* rhombohedral ZrBH [No. 166]: GGA-PBE volume 9.7 Å³/atom
* Pb3MgNb2O9 [C2/m]: r²SCAN volume 13.2 Å³/atom
* ThHf(CN2)N2 [P3m1]: r²SCAN volume 14.4 Å³/atom
* HgAl2S4 [Fd-3m]: r²SCAN volume 19.6 Å³/atom; vs measured: HgAl2S4 (I-4): volume 22.07 Å³/atom (diffraction)
* monoclinic KLiBeO2 [No. 15]: r²SCAN volume 10.1 Å³/atom
* MgPdZn2 [Fm-3m]: r²SCAN volume 14.9 Å³/atom
* tetragonal CsRb3PtH4 [No. 107]: r2SCAN+rVV10 volume 25.2 Å³/atom
* tetragonal Hf2CoIrBi2 [No. 122]: r2SCAN+rVV10 volume 20.6 Å³/atom
* rhombohedral NaSb(CO3)2 [No. 148]: r²SCAN volume 12.1 Å³/atom
* hexagonal RbScI3 [No. 194]: r2SCAN+rVV10 volume 38.3 Å³/atom
* trigonal Cu2SnS4 [No. 164]: r²SCAN volume 19.4 Å³/atom
* tetragonal MgZnSe2 [No. 115]: r2SCAN+rVV10 volume 24.2 Å³/atom
* Rb2AgBi [P63/mmc]: r2SCAN+rVV10 volume 36.9 Å³/atom
* scheelite-type lutetium(III) phosphate: r²SCAN volume 10.4 Å³/atom; vs measured: LuPO4 (I41/amd): volume 11.44 Å³/atom (298 K, diffraction)
* tetragonal BaMg4Ge3 [No. 123]: r²SCAN volume 23.4 Å³/atom
* Cu4Se3S [P-43m]: r²SCAN volume 19.4 Å³/atom
* NbSe [P-6m2]: GGA-PBE volume 18.0 Å³/atom
* orthorhombic YZn3 [No. 62]: r2SCAN+rVV10 volume 17.8 Å³/atom; vs measured: volume 18.62 Å³/atom (diffraction)
* rhombohedral SrCdHfSnO6 [No. 146]: HSE06 volume 13.0 Å³/atom
* orthorhombic BaTiS3 (barium titanium trisulfide) [No. 36]: r2SCAN+rVV10 volume 22.9 Å³/atom; vs measured: BaTiS3 (P63/mmc): volume 22.92 Å³/atom (diffraction)
* rhombohedral LiSbS2 [No. 166]: r²SCAN volume 20.4 Å³/atom
* BaTe6 [P4/mmm]: r2SCAN+rVV10 volume 37.0 Å³/atom
* monoclinic HfTaNiP [No. 11]: r²SCAN volume 15.1 Å³/atom
* trigonal Zr(HPO3)2 (zirconium phosphite) [No. 164]: vdW-DF3-opt2 volume 12.6 Å³/atom; vs measured: volume 12.89 Å³/atom (diffraction)
* rhombohedral Li2ZrTeO6 [No. 148]: r²SCAN volume 10.8 Å³/atom; vs measured: Li2ZrTeO6 (R3): volume 10.69 Å³/atom (diffraction)
* rhombohedral NaAsTe2 [No. 166]: r2SCAN+rVV10 volume 28.1 Å³/atom
* monoclinic Na2Sn2O3 [No. 5]: r²SCAN volume 17.5 Å³/atom
* triclinic LiICl4 (lithium tetrachloroiodate) [No. 2]: r2SCAN+D4 volume 25.2 Å³/atom
* orthorhombic La3Ru2Ge3 [No. 63]: r²SCAN volume 23.0 Å³/atom
* orthorhombic NiNbTe2 [No. 53]: r2SCAN+rVV10 volume 22.8 Å³/atom
* HgIn2Se4 [I-42m]: r²SCAN volume 29.1 Å³/atom; vs measured: HgIn2Se4 (I-4): volume 28.00 Å³/atom (diffraction)
* rhombohedral Pb2TeI2 [No. 166]: HSE06+D3 volume 37.2 Å³/atom